revPBE+D3 run on rutile (TiO2) finished: volume = 10 A^3/atom [observed: volume = 10.39 Å³/atom (300 K, diffraction)]
BEEF-vdW run on CsCuZrS3 (No. 63) finished: volume = 25 A^3/atom
r²SCAN run on rock-salt VO (No. 225) finished: volume = 10 A^3/atom [observed: volume = 8.74 Å³/atom (diffraction)]
BLYP run on BaV6O11 (No. 194) finished: volume = 11 A^3/atom
r²SCAN run on PtTe (R-3m) finished: volume = 24 A^3/atom [observed: volume = 22.65 Å³/atom (diffraction)]
optB86b-vdW run on Ag8SnSe6 (Pmn21) (remark: it relaxed far from the starting structure) finished: volume = 23 A^3/atom [observed: volume = 22.80 Å³/atom (diffraction)]
revPBE run on B33 ZrNi (Cmcm) finished: volume = 17 A^3/atom [observed: volume = 16.65 Å³/atom (diffraction)]
vdW-DF-cx run on FeBr2 (No. 164) finished: volume = 24 A^3/atom [observed: volume = 25.63 Å³/atom (293 K, diffraction)]
rev-vdW-DF2 run on β-pyrochlore CsOs2O6 finished: volume = 15 A^3/atom
revPBE run on marcasite-type RuP2 finished: volume = 15 A^3/atom [observed: volume = 14.42 Å³/atom (diffraction)]
revPBE run on Ni2In-type MnPtGa finished: volume = 15 A^3/atom [observed: volume = 15.08 Å³/atom (diffraction)]
AM05 run on scheelite-type SrMoO4 (No. 88) finished: volume = 15 A^3/atom [observed: volume = 14.55 Å³/atom (diffraction)]
SCAN run on rock-salt TiC (No. 225) finished: volume = 10 A^3/atom [observed: volume = 10.13 Å³/atom (diffraction)]
rev-vdW-DF2 run on sulvanite Cu3NbSe4 finished: volume = 22 A^3/atom
revPBE run on double perovskite Ba2YbTaO6 finished: volume = 16 A^3/atom [observed: volume = 14.77 Å³/atom (diffraction)]
LDA run on CsLaP4O12 (No. 4) finished: volume = 16 A^3/atom [observed: volume = 16.23 Å³/atom (293 K, diffraction)]
revPBE run on Fe2P-type Pt2Ge finished: volume = 16 A^3/atom
B3LYP run on tetragonal BaTiO3 finished: volume = 14 A^3/atom [observed: volume = 12.85 Å³/atom (diffraction)]
LDA run on rhombohedral Zn2GeO4 finished: volume = 13 A^3/atom [observed: volume = 13.41 Å³/atom (diffraction)]
r²SCAN+D3 run on Mn3B4 (No. 71) finished: volume = 8 A^3/atom [observed: volume = 8.24 Å³/atom (diffraction)]
LDA run on γ-CuTi-type TiAg finished: volume = 16 A^3/atom [observed: TiAg (P4/mmm): volume = 17.17 Å³/atom (diffraction)]
HSE06 run on Gd5Si3 (No. 193) finished: volume = 26 A^3/atom [observed: volume = 25.19 Å³/atom (diffraction)]
HSEsol run on InBr3 (No. 12) finished: volume = 33 A^3/atom [observed: volume = 30.33 Å³/atom (diffraction)]
r²SCAN0 run on IrO2 (No. 136) finished: volume = 10 A^3/atom [observed: volume = 10.68 Å³/atom (diffraction)]
vdW-DF-cx run on cubic GaV4Se8 finished: volume = 20 A^3/atom [observed: volume = 20.02 Å³/atom (diffraction)]
r²SCAN+rVV10 run on perovskite KZnF3 (No. 221) finished: volume = 13 A^3/atom [observed: volume = 13.29 Å³/atom (diffraction)]
optB88-vdW run on Hg3Se2Br2 (C2/m) finished: volume = 30 A^3/atom [observed: volume = 28.79 Å³/atom (diffraction)]
BEEF-vdW run on CuAlTe2 (I-42d) finished: volume = 29 A^3/atom
r²SCAN run on β-NaFeO2-type LiGaS2 finished: volume = 20 A^3/atom [observed: volume = 20.01 Å³/atom (diffraction)]
GGA-PBEsol run on LiZnN (F-43m) finished: volume = 10 A^3/atom [observed: volume = 9.67 Å³/atom (diffraction)]
BLYP run on Fe3P (No. 82) finished: volume = 12 A^3/atom
rev-vdW-DF2 run on DyCuGe (No. 186) finished: volume = 19 A^3/atom